compound  observed  method  c33 [GPa]  c44 [GPa]  c66 [GPa]
awaruite (FeNi3)  C44 123 GPa (rectangular parallelepiped resonance)  revPBE  260  125  125